## ZnCdSi₂O₆ in Cm, no. 8, +1.5% biaxial strain in the (010) plane, other dimensions held
PBE+D3 results
calculated minimum vertical band gap: 1.198 eV

## PbO, sheet, -1.2% uniaxial strain in its plane, at right angles to a shortest lattice vector
GLLB-SC results
calculated minimum vertical band gap: 5.150 eV

## titanium tin oxide (TiSnO₄) in Pnc2, no. 30
r2SCAN0 results
calculated minimum vertical band gap: 5.730 eV

## titanium germanide (TiGe) in F4̄3m, no. 216
HSEsol results
remark: doubtful: the step to a band edge, which was taken from another method's bands, may not hold here
calculated minimum vertical band gap: 0.696 eV

## cubic BiF₃
HSE06@PBE results
calculated minimum vertical band gap: 6.060 eV

## barium silver antimonide (Ba₂AgSb) in Fm3̄m, no. 225
HSE06@PBE results
calculated minimum vertical band gap: 0.941 eV

## Mg5S4Se in R3m
PW91 results
calculated minimum vertical band gap: 2.708 eV

## WSeS in P-6m2
HSE06@PBE results
calculated minimum vertical band gap: 2.068 eV
observed: WSeS (alloy, P63/mmc): optical gap 1.77 eV (1 layer, micro-photoluminescence peak)

## magnesium zinc oxide (MgZn₅O₆) in P31m, no. 157, -1% biaxial strain in the (10-10) plane
DFT (LDA) results
calculated minimum vertical band gap: 1.368 eV

## ordered Mg₀.₂₅Zn₀.₇₅S in Pm, no. 6
LAK results
calculated minimum vertical band gap: 3.428 eV
observed: Mg0.25Zn0.75S (alloy, P63mc): band gap 3.95 eV (film, 300 K, optical transmission)

## CdIn2SiO6 in I4/m, on the lattice of MgIn2SiO6
DFT-HSE06 results
calculated minimum vertical band gap: 1.794 eV

## ordered Sn₀.₂Si₀.₈C in P3m1, no. 156
GW (G₀W₀@PBE) results
calculated minimum vertical band gap: 3.054 eV

## ordered Ba₀.₅Sr₀.₅F₂ in P4/mmm, no. 123, +2% biaxial strain in the (100) plane
GW (G₀W₀@PBE) results
calculated minimum vertical band gap: 9.510 eV

## GeSiN₂O in P2₁, no. 4, +0.75% biaxial strain in the (100) plane
mBJ results
calculated minimum vertical band gap: 5.155 eV

## lead zirconium titanium oxide (Pb₂ZrTiO₆) in Fm3̄m, no. 225, at 5 GPa
mBJ results
calculated minimum vertical band gap: 3.228 eV

## ordered WS₁.₅Se₀.₅ in Pmc2₁, no. 26
DFT-HSE06 results
calculated minimum vertical band gap: 1.883 eV